Simulation summary

Calculations on TaHf2S5Te in P3m1 (+0.8% biaxial strain in the (0001) plane) with rVV10 yield a volume per atom of 23.3 Å3/atom.

Calculations on Hf4C2AsSe in P-6m2 with PET-MAD-S 1.6 (machine-learned potential) yield a volume per atom of 15.7 Å3/atom.

Calculations on Hg4SSe2Te in R3m (-1.5% biaxial strain in the (10-10) plane) with GGA-PBEsol yield a volume per atom of 29.1 Å3/atom.

Calculations on Mg4CsSbP2 in P4/mmm with mBEEF yield a volume per atom of 27.9 Å3/atom.

With GGA-PBEsol, we obtain for Ga4Fe3Mn in R3 a volume per atom of 12.7 Å3/atom.

With vdW-DF-cx, we obtain for chalcopyrite CuBSe2 in I-42d (-1.5% biaxial strain in the (001) plane) a volume per atom of 16.5 Å3/atom.

With r²SCAN, we obtain for dipalladium silicide in P-62m (+0.75% uniaxial strain along [11-20]) a volume per atom of 14.1 Å3/atom. Measurements on unstrained Pd2Si (P-62m) find a volume of 13.94 Å³/atom (diffraction).

Calculations on Al7Co2Mn2 in C2/m (+1% biaxial strain in the (001) plane) with MACE-MPA-0 (machine-learned potential) yield a volume per atom of 13.6 Å3/atom.

With HSEsol, we obtain for Ni2Nb5 in I4/mmm a volume per atom of 15.4 Å3/atom.

Calculations on B2 PdMn in Pm-3m (-3% biaxial strain in the (111) plane) with HSE (remark: not the ground state) yield a volume per atom of 15.1 Å3/atom. In the lab, unstrained PdMn (Pm-3m) shows a volume of 15.63 Å³/atom (diffraction).

With PET-OMat-S (machine-learned potential), we obtain for LaKO2 in P63/mmc (at 10 GPa) a volume per atom of 16.8 Å3/atom. When LaKO2 (R-3m) at ambient pressure is measured, the volume is 18.49 Å³/atom (diffraction).

With r²SCAN, we obtain for RuMoNb2 in P4/mmm a volume per atom of 16.2 Å3/atom.

With GGA-PBEsol, we obtain for Ga4TaNb3O16 in C2 (-3.6% uniaxial strain along [001]) a volume per atom of 10.4 Å3/atom.

Calculations on V5Se2S2 in C2/m (+3.6% biaxial strain in the (001) plane) with HSE yield a volume per atom of 15.1 Å3/atom.

With r2SCAN+D3(BJ), we obtain for HfTiVTe6 in P3m1 (+1.6% biaxial strain in the (0001) plane) a volume per atom of 28.1 Å3/atom.

Calculations on NbZr4C4 in I4/m with vdW-DF-C09 yield a volume per atom of 13.8 Å3/atom.